Within HISS, Fr3YLu2S6 (C2/m) is found to have a mean atomic volume of 29 Å³ per atom.
orthorhombic CdPbTa₂O₇ (Imma) was studied in HSE06, where its mean atomic volume equals 13 Å³ per atom.
monoclinic HfTe₂Cl₂ (C2/m) was studied in r2SCAN+D3(BJ), where its mean atomic volume equals 27 Å³ per atom.
Hf2TiSe6 (C2/m) was studied in r2SCAN+D3(BJ), where its mean atomic volume equals 24 Å³ per atom.
RbCdGeAs2 (P-1) was studied in HSE06, where its mean atomic volume equals 29 Å³ per atom. When it is measured, the volume is 27.30 Å³/atom (173 K, diffraction).
rhombohedral VTi₃C₃N (R3m) was studied in r2SCAN, where its mean atomic volume equals 10 Å³ per atom.
Within optPBE-vdW, rhombohedral ordered NiTe₀.₅Se₁.₅ (R3̄m) is found to have a mean atomic volume of 21 Å³ per atom.
Within PBEsol, TmMnO3 (Pnma) is found to have a mean atomic volume of 11 Å³ per atom.
cubic lanthanum polonide (Fm3̄m) was studied in HSEsol, where its mean atomic volume equals 35 Å³ per atom.
Within r2SCAN, rock-salt neptunium monosulfide is found to have a mean atomic volume of 22 Å³ per atom.
monoclinic KRhSe₂ (C2/m) was studied in PET-OMat-S (machine-learned potential), where its mean atomic volume equals 24 Å³ per atom.
trigonal Ba₃Nb₂TiO₉ (P3̄m1) was studied in SG4, where its mean atomic volume equals 13 Å³ per atom.
Zr4V8W4C7N (Fmm2) was studied in MACE-MPA-0 (machine-learned potential), where its mean atomic volume equals 12 Å³ per atom.
Within rev-vdW-DF2, alpha-SnS (Pnma) is found to have a mean atomic volume of 25 Å³ per atom. Measurements on it find a volume of 24.54 Å³/atom (diffraction).
Within PET-OMat-S (machine-learned potential), orthorhombic ordered MgHf₀.₅Zr₁.₅In (Fmmm) is found to have a mean atomic volume of 22 Å³ per atom.
Within SevenNet-0 (machine-learned potential), orthorhombic lead orthogermanate (Fddd) is found to have a mean atomic volume of 17 Å³ per atom.
triclinic Cu₂HgSnS₂Se₂ (P1) was studied in PET-OMAD-S (machine-learned potential), where its mean atomic volume equals 22 Å³ per atom.
Within PBEsol, tetragonal lithium indium selenide (I4₁/amd) is found to have a mean atomic volume of 21 Å³ per atom.
Within MACE-MPA-0 (machine-learned potential), monoclinic Co₂Ni₃ (C2/m) is found to have a mean atomic volume of 11 Å³ per atom.
monoclinic silver sulphite (P2₁/c) was studied in PBEsol, where its mean atomic volume equals 14 Å³ per atom. Measurements on it find a volume of 14.69 Å³/atom (diffraction).
Within rev-vdW-DF2, ZrS2IBr (P-1) is found to have a mean atomic volume of 28 Å³ per atom.
Within Hartree-Fock, monoclinic CaMg₃C₆ (Pm) is found to have a mean atomic volume of 14 Å³ per atom.
Li4Sr4BiSb3 (I4mm) was studied in r2SCAN, where its mean atomic volume equals 28 Å³ per atom.
Within r2SCAN+D3(BJ), tetragonal ordered Sc₀.₂₅In₀.₅Al₀.₂₅N (I4̄) is found to have a mean atomic volume of 14 Å³ per atom.
Within HSE06+D3, triclinic ordered Sn₀.₇₅Si₀.₂₅AsS (P1) is found to have a mean atomic volume of 27 Å³ per atom.
Within PET-MAD-S 1.6 (machine-learned potential), tetragonal BaNiAuP (P4/nmm) is found to have a mean atomic volume of 22 Å³ per atom.
hexagonal Li₃PdGa₂Al₃ (P6̄2m) was studied in PET-MAD-S 1.6 (machine-learned potential), where its mean atomic volume equals 15 Å³ per atom.
Within HSE06, monoclinic Zr₂NbVO₈F₂ (Cm) is found to have a mean atomic volume of 14 Å³ per atom.
tetragonal Ti₂NiPtGe₂ (P4̄m2) was studied in HISS, where its mean atomic volume equals 16 Å³ per atom.
orthorhombic ordered W₀.₆Mo₀.₄ (Fmmm) was studied in PBEsol, where its mean atomic volume equals 16 Å³ per atom.
Within EAM (force field), Ni4Cu (I4/mmm) is found to have a mean atomic volume of 11 Å³ per atom.
monoclinic Ag₃Br₂Cl₃ (Cm) was studied in r2SCAN, where its mean atomic volume equals 26 Å³ per atom.